First-principles data

Task: estimate the GGA-PBEsol result for TaNbMo2 [Pm] (remark: without LO-TO splitting).
Answer: highest-frequency Γ mode without LO–TO splitting 243 cm⁻¹

Task: estimate the MACE-MPA-0 (machine-learned potential) result for CaCdHf₂O₆ [Imm2, orthorhombic] (remark: without LO-TO splitting).
Answer: highest-frequency Γ mode without LO–TO splitting 760 cm⁻¹

Q: What does GGA-PBEsol give for La₃CuGe₃ [Imm2, orthorhombic] (-3% biaxial strain in the (001) plane, other dimensions held) (remark: without LO-TO splitting)?
A: The highest-frequency Γ mode without LO–TO splitting is 262 cm⁻¹.

Task: estimate the rev-vdW-DF2 result for PtTe [R-3m, rhombohedral] (+2.4% uniaxial strain along [1-100], other dimensions held) (remark: without LO-TO splitting).
Answer: highest-frequency Γ mode without LO–TO splitting 165 cm⁻¹
In experiments on PtTe (R-3m), the highest zone-centre phonon is 185.1 cm⁻¹ (film, Raman).

Task: estimate the GGA-PBEsol result for ordered Sn₀.₄Si₀.₂Ge₀.₄ [R3m, rhombohedral] (at 6 GPa) (remark: without LO-TO splitting).
Answer: highest-frequency Γ mode without LO–TO splitting 387 cm⁻¹

Task: estimate the HSE result for MgCrO₄ [P2₁/c, monoclinic] (remark: without LO-TO splitting).
Answer: highest-frequency Γ mode without LO–TO splitting 1088 cm⁻¹

Q: What does GGA-PBEsol give for Mg2La2Pd [I4/mmm] (+3% biaxial strain in the (001) plane, other dimensions held) (remark: without LO-TO splitting)?
A: The highest-frequency Γ mode without LO–TO splitting is 196 cm⁻¹.

Task: estimate the GGA-PBEsol result for LiTiPtTl [F-43m] (remark: without LO-TO splitting).
Answer: highest-frequency Γ mode without LO–TO splitting 371 cm⁻¹

Task: estimate the HSE result for LiScTe₂ [P-3m1, trigonal] (remark: without LO-TO splitting).
Answer: highest-frequency Γ mode without LO–TO splitting 315 cm⁻¹

Q: What does LDA give for NiAl3 [C2/m] (+2% uniaxial strain along [100]) (remark: without LO-TO splitting)?
A: The highest-frequency Γ mode without LO–TO splitting is 401 cm⁻¹.

Q: What does vdW-DF-cx give for Ti₃Sn [Pm-3m, cubic] (remark: without LO-TO splitting)?
A: The highest-frequency Γ mode without LO–TO splitting is 246 cm⁻¹.

Q: What does r²SCAN give for In₂Bi [P6₃/mmc, hexagonal] (remark: without LO-TO splitting)?
A: The highest-frequency Γ mode without LO–TO splitting is 99 cm⁻¹.